Mg2Cu3Ga [P63/mmc] was studied in PET-OMat-S (machine-learned potential), where its c44 equals 42.77 GPa and its ν_VRH equals 0.263. HfZr3Pd2 [P4mm] was studied in PET-MAD-S 1.6 (machine-learned potential), where its c44 equals 59.27 GPa, its ν_VRH equals 0.356, its aggregate compressional wave velocity VP equals 3.993 km s⁻¹, its transverse acoustic velocity vT in polycrystalline form equals 1.886 km s⁻¹ and its Debye temperature ΘD from the average sound velocity equals 233.0 K. Within PBEsol0, Mg2GeO4 [#164] is found to have a c44 of 70.42 GPa, a frequency of the highest optical mode at Γ in the computed cell of 827.4 1/cm, a ν_VRH of 0.264, an aggregate compressional wave velocity VP of 7.271 km s⁻¹, a transverse acoustic velocity vT in polycrystalline form of 4.120 km s⁻¹ and a Debye temperature ΘD from the average sound velocity of 617.9 K. As measured, Mg2GeO4 (Pnma) has a transverse speed of sound of 4.22 km/s (polycrystal, 98.3% dense, 293 K, ultrasonic). As measured, Mg2GeO4 (olivine structure, Pnma) has a longitudinal speed of sound of 7.31 km/s (polycrystal, bulk density 4.038 g/cm3). Within optB86b-vdW, La2PbI2 [#164] is found to have a c44 of 9.07 GPa and a ν_VRH of 0.276. Within DFT (PBEsol), Ba2TiSnO6 [#123] is found to have a c44 of 109.6 GPa, a ν_VRH of 0.237, an aggregate compressional wave velocity VP of 6.768 km s⁻¹, a transverse acoustic velocity vT in polycrystalline form of 3.973 km s⁻¹ and a Debye temperature ΘD from the average sound velocity of 553.3 K. Within PET-MAD-S 1.6 (machine-learned potential), Ba2SrAg [#160] is found to have a c44 of 5.42 GPa, a ν_VRH of 0.290, an aggregate compressional wave velocity VP of 2.199 km s⁻¹, a transverse acoustic velocity vT in polycrystalline form of 1.196 km s⁻¹ and a Debye temperature ΘD from the average sound velocity of 106.3 K. Within DFT (PBEsol), Sc2Te3 [#148] is found to have a c44 of 31.32 GPa, a ν_VRH of 0.220, an aggregate compressional wave velocity VP of 3.660 km s⁻¹, a transverse acoustic velocity vT in polycrystalline form of 2.193 km s⁻¹ and a Debye temperature ΘD from the average sound velocity of 235.8 K. Within PET-OMat-S+D3(BJ) (machine-learned potential), MgHgZn2Te4 [P3m1] is found to have a c44 of 13.15 GPa, a ν_VRH of 0.335, an aggregate compressional wave velocity VP of 3.311 km s⁻¹, a transverse acoustic velocity vT in polycrystalline form of 1.651 km s⁻¹ and a Debye temperature ΘD from the average sound velocity of 175.3 K. CsSrCl3 [P4/mbm] was studied in r2SCAN meta-GGA, where its c44 equals 8.09 GPa, its ν_VRH equals 0.302, its aggregate compressional wave velocity VP equals 3.459 km s⁻¹, its transverse acoustic velocity vT in polycrystalline form equals 1.843 km s⁻¹ and its Debye temperature ΘD from the average sound velocity equals 186.5 K. CeHg3 [#194] was studied in MACE-MPA-0 (machine-learned potential), where its c44 equals 13.49 GPa, its ν_VRH equals 0.340, its aggregate compressional wave velocity VP equals 2.319 km s⁻¹, its transverse acoustic velocity vT in polycrystalline form equals 1.141 km s⁻¹ and its Debye temperature ΘD from the average sound velocity equals 129.3 K. Within PET-OMat-S (machine-learned potential), La5As4S [#139] is found to have a c44 of 25.11 GPa, a ν_VRH of 0.263, an aggregate compressional wave velocity VP of 4.457 km s⁻¹, a transverse acoustic velocity vT in polycrystalline form of 2.527 km s⁻¹ and a Debye temperature ΘD from the average sound velocity of 272.7 K. MnPbTeO6 [#149] was studied in MACE-MPA-0 (machine-learned potential) (remark: not the ground state), where its c44 equals 33.73 GPa, its ν_VRH equals 0.296, its aggregate compressional wave velocity VP equals 4.762 km s⁻¹, its transverse acoustic velocity vT in polycrystalline form equals 2.562 km s⁻¹ and its Debye temperature ΘD from the average sound velocity equals 352.5 K.